DFT results

β-cristobalite SiO2 in I-42d, +1% uniaxial strain along [001] by PET-OMAD-S+D3(BJ) (machine-learned potential) => directionally averaged lattice thermal conductivity κ_L at 300 K 14.35 W/(m K), in-plane (⊥ c) lattice thermal conductivity at 300 K 14.82 W/(m K), lattice thermal conductivity parallel to c (300 K) 13.41 W/(m K), isotopically pure lattice thermal conductivity κ_pure at 300 K, averaged over x, y and z 14.37 W/(m K) [experiment: unstrained SiO2 (amorphous, vitreous silica): thermal conductivity = 1.4 W/(m K) (298 K); unstrained SiO2 (quartz, P3121): thermal conductivity = 5.96 W/(m K) (in the basal plane, 323 K), thermal conductivity = 13 W/(m K) (single crystal, along c, 298 K)]
ordered Mg0.5Zn0.5O in R-3m, (11-20) in-plane biaxial strain of -0.75% by PET-OMAD-S (machine-learned potential) => directionally averaged lattice thermal conductivity κ_L at 300 K 10.77 W/(m K), in-plane (⊥ c) lattice thermal conductivity at 300 K 11.69 W/(m K), lattice thermal conductivity parallel to c (300 K) 8.930 W/(m K), isotopically pure lattice thermal conductivity κ_pure at 300 K, averaged over x, y and z 11.05 W/(m K)
K2PdC2 in P-3m1, +0.5% uniaxial deformation along [0001] by PET-OMAD-S (machine-learned potential) => directionally averaged lattice thermal conductivity κ_L at 300 K 5.471 W/(m K), in-plane (⊥ c) lattice thermal conductivity at 300 K 1.775 W/(m K), lattice thermal conductivity parallel to c (300 K) 12.86 W/(m K), isotopically pure lattice thermal conductivity κ_pure at 300 K, averaged over x, y and z 5.648 W/(m K)
ordered CdS0.5Te0.5 in P-4m2 by PET-MAD-S 1.6 (machine-learned potential) => directionally averaged lattice thermal conductivity κ_L at 300 K 5.157 W/(m K), in-plane (⊥ c) lattice thermal conductivity at 300 K 5.425 W/(m K), lattice thermal conductivity parallel to c (300 K) 4.620 W/(m K), isotopically pure lattice thermal conductivity κ_pure at 300 K, averaged over x, y and z 5.254 W/(m K)
CaCd2P2 in P-3m1 by PET-OMat-S (machine-learned potential) => directionally averaged lattice thermal conductivity κ_L at 300 K 2.553 W/(m K), in-plane (⊥ c) lattice thermal conductivity at 300 K 2.726 W/(m K), lattice thermal conductivity parallel to c (300 K) 2.209 W/(m K), isotopically pure lattice thermal conductivity κ_pure at 300 K, averaged over x, y and z 2.585 W/(m K)
AlBN2 in R3m by PET-MAD-S 1.6 (machine-learned potential) => directionally averaged lattice thermal conductivity κ_L at 300 K 34.07 W/(m K), in-plane (⊥ c) lattice thermal conductivity at 300 K 28.33 W/(m K), lattice thermal conductivity parallel to c (300 K) 45.55 W/(m K), isotopically pure lattice thermal conductivity κ_pure at 300 K, averaged over x, y and z 34.47 W/(m K)
ordered Ga0.5Al0.5As in P3m1, under 4 GPa pressure by PET-OMat-S+D3(BJ) (machine-learned potential) => directionally averaged lattice thermal conductivity κ_L at 300 K 32.95 W/(m K), in-plane (⊥ c) lattice thermal conductivity at 300 K 34.32 W/(m K), lattice thermal conductivity parallel to c (300 K) 30.22 W/(m K), isotopically pure lattice thermal conductivity κ_pure at 300 K, averaged over x, y and z 33.37 W/(m K) [experiment: Ga0.5Al0.5As (alloy, F-43m) at ambient pressure: thermal conductivity = 11 W/(m K) (alloy)]
InAl2N3 in I-4m2, (001) in-plane biaxial strain of -3% by PET-OMat-S (machine-learned potential) => directionally averaged lattice thermal conductivity κ_L at 300 K 94.82 W/(m K), in-plane (⊥ c) lattice thermal conductivity at 300 K 117.4 W/(m K), isotopically pure lattice thermal conductivity κ_pure at 300 K, averaged over x, y and z 95.42 W/(m K)
Al3PSb2 in I-4m2 by PET-MAD-S 1.6+D3(BJ) (machine-learned potential) => directionally averaged lattice thermal conductivity κ_L at 300 K 29.72 W/(m K), in-plane (⊥ c) lattice thermal conductivity at 300 K 32.43 W/(m K), isotopically pure lattice thermal conductivity κ_pure at 300 K, averaged over x, y and z 30.27 W/(m K)
zinc-blende MgSe in F-43m by PET-OMAD-S (machine-learned potential) => directionally averaged lattice thermal conductivity κ_L at 300 K 12.24 W/(m K), isotopically pure lattice thermal conductivity κ_pure at 300 K, averaged over x, y and z 12.84 W/(m K)
zinc-blende ZnSe in F-43m, +1.5% biaxial strain in the (001) plane by PET-MAD-S 1.6 (machine-learned potential) => directionally averaged lattice thermal conductivity κ_L at 300 K 19.66 W/(m K), in-plane (⊥ c) lattice thermal conductivity at 300 K 19.68 W/(m K), lattice thermal conductivity parallel to c (300 K) 19.63 W/(m K), isotopically pure lattice thermal conductivity κ_pure at 300 K, averaged over x, y and z 21.01 W/(m K) [experiment: unstrained ZnSe (F-43m): thermal conductivity = 18 W/(m K) (polycrystal, CVD); unstrained ZnSe (cubic, F-43m): thermal conductivity = 18 W/(m K) (single crystal)]
Si2N2O in Cmc21, +2% uniaxial deformation along [010] by PET-OMat-S (machine-learned potential) => directionally averaged lattice thermal conductivity κ_L at 300 K 68.37 W/(m K), isotopically pure lattice thermal conductivity κ_pure at 300 K, averaged over x, y and z 69.39 W/(m K)
TiSiO4 in I-4m2, +2.4% uniaxial deformation along [110] by PET-OMat-S (machine-learned potential) => directionally averaged lattice thermal conductivity κ_L at 300 K 14.27 W/(m K), in-plane (⊥ c) lattice thermal conductivity at 300 K 13.24 W/(m K), lattice thermal conductivity parallel to c (300 K) 16.34 W/(m K), isotopically pure lattice thermal conductivity κ_pure at 300 K, averaged over x, y and z 14.34 W/(m K)
zinc-blende BN, under 4 GPa pressure by PBEsol => directionally averaged lattice thermal conductivity κ_L at 300 K 940.0 W/(m K), isotopically pure lattice thermal conductivity κ_pure at 300 K, averaged over x, y and z 1968 W/(m K) [experiment: BN (cubic, F-43m) at ambient pressure: thermal conductivity = 749 W/(m K) (300 K)]
antifluorite Li2Se by PET-OMat-S (machine-learned potential) => directionally averaged lattice thermal conductivity κ_L at 300 K 8.572 W/(m K), isotopically pure lattice thermal conductivity κ_pure at 300 K, averaged over x, y and z 9.185 W/(m K)
wurtzite ZnTe in P63mc, (0001) in-plane biaxial strain of -3.6% by PET-MAD-S 1.6 (machine-learned potential) => directionally averaged lattice thermal conductivity κ_L at 300 K 27.92 W/(m K), in-plane (⊥ c) lattice thermal conductivity at 300 K 27.34 W/(m K), lattice thermal conductivity parallel to c (300 K) 29.08 W/(m K), isotopically pure lattice thermal conductivity κ_pure at 300 K, averaged over x, y and z 29.50 W/(m K) [experiment: unstrained ZnTe (F-43m): thermal conductivity = 18 W/(m K) (300 K), thermal conductivity = 0.18 W/(cm K) (300 K, lattice part); unstrained ZnTe (cubic, F-43m): thermal conductivity = 0.18 W/(cm K), or 18 W/(m K) (300 K)]
C in Fd-3m, at 15 GPa by PET-OMAD-S (machine-learned potential) => directionally averaged lattice thermal conductivity κ_L at 300 K 2294 W/(m K), isotopically pure lattice thermal conductivity κ_pure at 300 K, averaged over x, y and z 3001 W/(m K) [experiment: C (diamond, Fd-3m) at ambient pressure: thermal conductivity = 2000 W/(m K)]
zinc-blende ZnS in F-43m by PBEsol => directionally averaged lattice thermal conductivity κ_L at 300 K 43.68 W/(m K), isotopically pure lattice thermal conductivity κ_pure at 300 K, averaged over x, y and z 51.05 W/(m K) [experiment: thermal conductivity = 27 W/(m K) (300 K)]
ordered Ga0.5Al0.5P in P3m1, under 2 GPa pressure by PET-OMAD-S+D3(BJ) (machine-learned potential) => directionally averaged lattice thermal conductivity κ_L at 300 K 45.85 W/(m K), in-plane (⊥ c) lattice thermal conductivity at 300 K 49.74 W/(m K), lattice thermal conductivity parallel to c (300 K) 38.05 W/(m K), isotopically pure lattice thermal conductivity κ_pure at 300 K, averaged over x, y and z 47.07 W/(m K)
ordered CdS0.5Se0.5 in P-4m2, +1% uniaxial deformation along [001] by PET-MAD-S 1.6 (machine-learned potential) => directionally averaged lattice thermal conductivity κ_L at 300 K 9.431 W/(m K), in-plane (⊥ c) lattice thermal conductivity at 300 K 9.289 W/(m K), lattice thermal conductivity parallel to c (300 K) 9.715 W/(m K), isotopically pure lattice thermal conductivity κ_pure at 300 K, averaged over x, y and z 9.736 W/(m K)
La2S3 in P-3m1 by PET-OMat-S (machine-learned potential) => directionally averaged lattice thermal conductivity κ_L at 300 K 1.860 W/(m K), in-plane (⊥ c) lattice thermal conductivity at 300 K 1.721 W/(m K), lattice thermal conductivity parallel to c (300 K) 2.139 W/(m K), isotopically pure lattice thermal conductivity κ_pure at 300 K, averaged over x, y and z 1.863 W/(m K) [experiment: La2S3 (phase not stated): thermal conductivity = 2.3 W/(m K) (293 K); La2S3 (γ, Th3P4-defect structure, I-43d): thermal conductivity = 2.3 W/(m K)]
ordered Ga0.5Al0.5N in R3m, under 1.5 GPa pressure by PET-MAD-S 1.6 (machine-learned potential) => directionally averaged lattice thermal conductivity κ_L at 300 K 157.9 W/(m K), in-plane (⊥ c) lattice thermal conductivity at 300 K 175.1 W/(m K), lattice thermal conductivity parallel to c (300 K) 123.6 W/(m K), isotopically pure lattice thermal conductivity κ_pure at 300 K, averaged over x, y and z 171.8 W/(m K)
CdTe, (001) in-plane biaxial strain of +0.5% by PBEsol => directionally averaged lattice thermal conductivity κ_L at 300 K 6.437 W/(m K), in-plane (⊥ c) lattice thermal conductivity at 300 K 6.423 W/(m K), lattice thermal conductivity parallel to c (300 K) 6.467 W/(m K), isotopically pure lattice thermal conductivity κ_pure at 300 K, averaged over x, y and z 6.593 W/(m K) [experiment: unstrained CdTe (F-43m): thermal conductivity = 6.28 W/(m K), thermal conductivity = 5.714 W/(m K) (295 K, photopyroelectric), thermal conductivity = 6.28 W/(m K) (lattice part)]
KTaO3 in Pm-3m by PBEsol (remark: doubtful) => directionally averaged lattice thermal conductivity κ_L at 300 K 13.64 W/(m K), isotopically pure lattice thermal conductivity κ_pure at 300 K, averaged over x, y and z 13.72 W/(m K) [experiment: thermal conductivity = 13.1 W/(m K) (300 K)]
GaAl2N3 in I4/mmm by PET-OMat-S (machine-learned potential) => directionally averaged lattice thermal conductivity κ_L at 300 K 20.57 W/(m K), in-plane (⊥ c) lattice thermal conductivity at 300 K 22.70 W/(m K), lattice thermal conductivity parallel to c (300 K) 16.30 W/(m K), isotopically pure lattice thermal conductivity κ_pure at 300 K, averaged over x, y and z 20.68 W/(m K)
In2AlSb3 in I-4m2 by PET-MAD-S 1.6+D3(BJ) (machine-learned potential) => directionally averaged lattice thermal conductivity κ_L at 300 K 10.96 W/(m K), in-plane (⊥ c) lattice thermal conductivity at 300 K 12.29 W/(m K), isotopically pure lattice thermal conductivity κ_pure at 300 K, averaged over x, y and z 11.02 W/(m K)
KLaO2 in R-3m by PET-OMat-S (machine-learned potential) => directionally averaged lattice thermal conductivity κ_L at 300 K 4.098 W/(m K), in-plane (⊥ c) lattice thermal conductivity at 300 K 5.052 W/(m K), lattice thermal conductivity parallel to c (300 K) 2.192 W/(m K), isotopically pure lattice thermal conductivity κ_pure at 300 K, averaged over x, y and z 4.111 W/(m K)
antifluorite Na2Se, (111) in-plane biaxial strain of +0.5% by PET-OMAD-S (machine-learned potential) => directionally averaged lattice thermal conductivity κ_L at 300 K 3.256 W/(m K), in-plane (⊥ c) lattice thermal conductivity at 300 K 3.205 W/(m K), lattice thermal conductivity parallel to c (300 K) 3.357 W/(m K), isotopically pure lattice thermal conductivity κ_pure at 300 K, averaged over x, y and z 3.284 W/(m K)
SrMg2Sb2 in P-3m1, -2% biaxial strain in the (0001) plane by PET-OMat-S+D3(BJ) (machine-learned potential) => directionally averaged lattice thermal conductivity κ_L at 300 K 6.981 W/(m K), in-plane (⊥ c) lattice thermal conductivity at 300 K 6.742 W/(m K), lattice thermal conductivity parallel to c (300 K) 7.459 W/(m K), isotopically pure lattice thermal conductivity κ_pure at 300 K, averaged over x, y and z 7.076 W/(m K)
ZnO, (0001) in-plane biaxial strain of -2.4% by PET-MAD-S 1.6 (machine-learned potential) => directionally averaged lattice thermal conductivity κ_L at 300 K 54.07 W/(m K), in-plane (⊥ c) lattice thermal conductivity at 300 K 47.93 W/(m K), lattice thermal conductivity parallel to c (300 K) 66.36 W/(m K), isotopically pure lattice thermal conductivity κ_pure at 300 K, averaged over x, y and z 61.55 W/(m K) [experiment: unstrained ZnO (P63mc): thermal conductivity = 54 W/(m K) (300 K, handbook value), thermal conductivity = 54 W/(m K) (single crystal, along c, 300 K); unstrained ZnO (wurtzite, P63mc): thermal conductivity = 60 W/(m K) (in the basal plane)]
FeSeS in P2/m, 1/1 superlattice by PET-OMat-S (machine-learned potential) => directionally averaged lattice thermal conductivity κ_L at 300 K 20.49 W/(m K), isotopically pure lattice thermal conductivity κ_pure at 300 K, averaged over x, y and z 22.51 W/(m K)
CdZnS2 in P-4m2 by PET-MAD-S 1.6 (machine-learned potential) => directionally averaged lattice thermal conductivity κ_L at 300 K 13.46 W/(m K), in-plane (⊥ c) lattice thermal conductivity at 300 K 14.32 W/(m K), lattice thermal conductivity parallel to c (300 K) 11.73 W/(m K), isotopically pure lattice thermal conductivity κ_pure at 300 K, averaged over x, y and z 14.34 W/(m K)